DFT results

Within PBE, hexagonal ScAl2Sb3 (No. 187) is found to have a mean density of states in a window of roughly ±0.2 eV centred on EF of 0.467 states/eV per atom.
Within PBE, rutile VO2 (P42/mnm) (-1.2% biaxial strain in the (001) plane) is found to have a strain along the (001) plane normal of 0.846 %.
Within PBE, HfZr3O8 (P-4m2) (-1.5% biaxial strain in the (001) plane) is found to have an electron band mass of 0.92 m₀.
ZnCdCu2F8 (I422) was studied in r2SCAN, where its magnetization M equals 0.17 μB/atom.
A sheet of Ga2SeS (uniaxially strained by +1% along a shortest lattice vector) was studied in PW91, where its calculated electronic band gap equals 1.89 eV.
tetragonal MgCdTe2 (No. 122) was studied in PBEsol, where its C33 equals 49.55 GPa and its C44 equals 17.62 GPa.
monoclinic SnGe3S4 (No. 6) was studied in GW (G0W0@PBEsol), where its calculated electronic band gap equals 1.25 eV. Measurements on Ge0.75Sn0.25S (Pnma) find a band gap of 1.4 eV (nanostructure, diffuse reflectance).
orthorhombic Li3Ag2F5 (No. 71) (ε_biax = +1.6% in the (001) plane, all other strains zero) was studied in PBEsol+D3(BJ), where its calculated lowest direct bandgap equals 1.225 eV.
monoclinic Tl3AlGa2S3Se3 (No. 8) was studied in r²SCAN+D3(BJ), where its E_f equals -0.50 eV per atom.
Within PET-OMat-S (machine-learned potential), rhombohedral Ru4Mo3 (No. 166) is found to have a wavenumber of the lowest-lying optical phonon at the Brillouin zone centre (negative if imaginary) of 54.84 1/cm.
tetragonal hafnium zirconate (No. 115) (under 12 GPa pressure) was studied in PBEsol, where its calculated lowest direct bandgap equals 4.350 eV.
Within PBE+D3(BJ), 3R-tantalum(IV) sulfide (No. 160) (initially R3m, polymorph 1) is found to have an E_f of -1.17 eV per atom. In the lab, TaS2 (phase not stated) shows a formation enthalpy of -84.6 kcal/mol, or -1.22 eV/atom (298 K).